First-principles data

Cu2CdHfSe2Te2 (Fmm2), +1% equibiaxial strain in (001) by HISS → theoretical direct gap E_g,dir 2.060 eV
ordered Cs0.5Na0.5MgSb0.25As0.75 (I4mm), -2.4% equibiaxial strain in (001) by HSE06 → theoretical direct gap E_g,dir 1.509 eV
cristobalite-type BAsO4 (I-4), -2.4% biaxial strain in the (110) plane by RS-DDH → theoretical direct gap E_g,dir 8.549 eV
Ca2Sc2O5 (C2/m) by LDA → theoretical direct gap E_g,dir 3.443 eV
TlNbO3 (P4mm) by CAM-B3LYP → theoretical direct gap E_g,dir 6.415 eV
SiSb2Se4 (R-3m), on the lattice of SiSb2Te4 by r²SCAN+rVV10 (remark: doubtful: the gap is so narrow that the bands may be crossed or inverted) → theoretical direct gap E_g,dir 0.791 eV
ordered Rb0.5Na0.5ZnAs (P-3m1), using the RbNaZn2P2 cell parameters by GAM → theoretical direct gap E_g,dir 0.463 eV
GaO (Imm2), +1% uniaxial strain along [010] by HSE06 → theoretical direct gap E_g,dir 2.815 eV
Cu2ZnZrSe4 (I-42m), +4.5% shear strain between [001] and [100] by HSE06 → theoretical direct gap E_g,dir 1.835 eV
CdP2 (I4122) by HSE06 → theoretical direct gap E_g,dir 2.187 eV [measured: CdP2 (P43212): band gap 2.02 eV (single crystal, 293 K)]
tetragonal GeS2 (I-42d) by HSE06 → theoretical direct gap E_g,dir 3.850 eV
Ga4CO4 (I-4), ε_[110] = +0.5%, uniaxial by B1WC → theoretical direct gap E_g,dir 3.381 eV
Cu2GaTlS4 (I-42m) by N12-SX → theoretical direct gap E_g,dir 0.606 eV
Ca2AlAsO6 (Fm-3m) by AM05 → theoretical direct gap E_g,dir 2.236 eV
Cs2TiBr5I (I4mm), -1% equibiaxial strain in (110) by r2SCAN → theoretical direct gap E_g,dir 1.398 eV
K2CdSnS4 (I-42m), 1.5 GPa by DSH → theoretical direct gap E_g,dir 4.075 eV